Calculated properties

ordered SnS$_{1.5}$Se$_{0.5}$ [P3m1], +2% biaxial strain in the (0001) plane, other dimensions held | PBE+D3(BJ) | calculated band gap 0.43 eV
Cs$_{2}$SnI$_{6}$ double perovskite | PBEsol | volume 42.8 Å³ per atom [observed: volume 43.67 Å³/atom (293 K, diffraction)]
ordered As$_{2}$S$_{1.5}$Se$_{1.5}$, sheet | PBE+D4 (remark: doubtful) | electron affinity 4.35 eV
zinc-blende HgSe [F-43m] | r²SCAN | shear modulus (Hill average) 13.71 GPa | Young's modulus (Hill average) 37.69 GPa | elastic constant C11 59.37 GPa | elastic constant C12 45.15 GPa | elastic constant C44 21.24 GPa | Poisson's ratio (Hill average) 0.374 [observed: shear modulus 14.8 GPa (isotropic average of measured elastic constants), C11 59.5 GPa (single crystal, 298 K), C12 43.1 GPa (single crystal, 298 K), C44 22 GPa (at 300 K, by pulse-echo sound-velocity measurements), Poisson's ratio 0.361 (isotropic average of measured elastic constants)]
NaCl-type LaTe | r²SCAN | bulk modulus 59 GPa [observed: bulk modulus 60.6 GPa]
ZrMoO$_{5}$ [I4mm] | rev-vdW-DF2 | calculated band gap 0.90 eV
SrSnTi$_{2}$Se$_{6}$ [P4/mmm], at 1.5 GPa | PBE | volume 24.5 Å³ per atom
GeZnSSe [Pmm2] | PET-MAD-S 1.6 (machine-learned potential) | volume 21.0 Å³ per atom
ScLuAl$_{2}$O$_{6}$ [Pmma] | PBEsol | calculated band gap 3.66 eV
BaPbF2I2 [R-3m] | RPBE (remark: without LO-TO splitting) | top optical phonon 192 cm⁻¹
Ti$_{2}$CN [Pmm2], +0.8% uniaxial strain along [010] | r²SCAN | density of states within about 0.2 eV of the Fermi level 0.635 states/eV per atom | mean Fermi velocity 2.517 10⁵ m/s | energy relative to the unstrained cell 0.786 meV/atom | uniaxial stress, positive in tension 3.265 GPa
ordered Si$_{0.5}$Ge$_{0.5}$ [Imm2] | PBEsol | mean electron mass 0.26 electron masses
CoSi [Fm$\bar{3}$m] | LDA | energy of formation 0.09 eV per atom [observed: CoSi (P213): formation enthalpy -100.4 kJ/mol (298 K)]
ordered Hf$_{0.25}$Zr$_{0.75}$O$_{2}$ [Amm2], -0.5% biaxial strain in the (010) plane | r²SCAN | calculated band gap 4.65 eV
Fe$_{2}$Co$_{2}$PtNi [P4mm], +2.4% biaxial strain in the (001) plane, other dimensions held | PBE | mean distance to the nearest neighbour 2.496 Å | shortest distance from Fe to its first shell of neighbours 2.436 Å | longest distance from Fe to its first shell of neighbours 2.533 Å
LaYO3 [P3m1] | TPSS (remark: doubtful: it includes the strain energy of another functional's geometry) | energy of formation -3.51 eV per atom
In$_{3}$PSb$_{2}$ [Imm2], +0.75% uniaxial strain along [100] | MACE-MPA-0 (machine-learned potential) | volume 32.6 Å³ per atom
Co$_{2}$Pd$_{2}$SiGe [P$\bar{6}$m2] | PET-OMat-S (machine-learned potential) (remark: not the ground state) | energy of formation -0.19 eV per atom
ordered AlP$_{0.4}$As$_{0.6}$ [R3m] | PET-OMat-S (machine-learned potential) | lowest optical phonon at the zone centre (negative if imaginary) 54.77 cm⁻¹
GdCu5 [P6/mmm] | PBEsol | volume 14.4 Å³ per atom [observed: volume 15.02 Å³/atom (diffraction)]
ordered Ge$_{0.25}$Si$_{0.75}$ [P3m1], -1.5% biaxial strain in the (0001) plane | PBE | calculated band gap 0.37 eV
HgCl [I4/mmm], -2% biaxial strain in the (100) plane | HSE06@PBE | calculated band gap 3.30 eV [observed: unstrained HgCl (I4/mmm): band gap 3.5 eV]
cubic SrSnO$_{3}$ [Pm$\bar{3}$m] | rigid-ion Morse (force field) | bulk modulus 155 GPa
ordered GaTe$_{0.5}$Se$_{0.5}$ [P6$_{3}$mc] | PBE+D3(BJ) | hole mass (harmonic mean over directions) 0.150 m_e | shear modulus (Hill average) 17.02 GPa | Young's modulus (Hill average) 42.67 GPa | elastic constant C11 78.01 GPa | elastic constant C12 20.56 GPa
SnCSi$_{2}$O$_{8}$ [Pmmm] | MACE-MPA-0 (machine-learned potential) | lowest optical phonon at the zone centre (negative if imaginary) -808.0 cm⁻¹
W$_{2}$GeSiO$_{8}$ [Cmm2] | r²SCAN+rVV10 | density of states within about 0.4 eV of the Fermi level 0.258 states/eV per atom
HfTiMo$_{2}$S$_{8}$ [C2/m] | PBE | energy of formation -0.94 eV per atom
ordered W$_{0.5}$Mo$_{0.5}$N [P$\bar{6}$m2], +5.4% shear strain between [11-20] and [0001] | PBE | mean distance to the nearest neighbour 2.132 Å | shortest distance from W to its first shell of neighbours 2.130 Å | longest distance from W to its first shell of neighbours 2.255 Å
Ag$_{3}$Cu$_{5}$O$_{4}$ [C2] | MACE-MPA-0 (machine-learned potential) | energy of formation -0.39 eV per atom
ordered Sn$_{0.1}$Ge$_{0.2}$Si$_{0.7}$ [R3m] | revPBE (remark: doubtful: it includes the strain energy of another functional's geometry) | energy of formation 0.09 eV per atom
LiCoHf$_{2}$F$_{11}$ [C2/m] | r²SCAN | net moment 0.20 μB per atom
Ge$_{2}$In$_{2}$O$_{5}$ [P$\bar{3}$m1] | PBE | calculated smallest direct gap 0.436 eV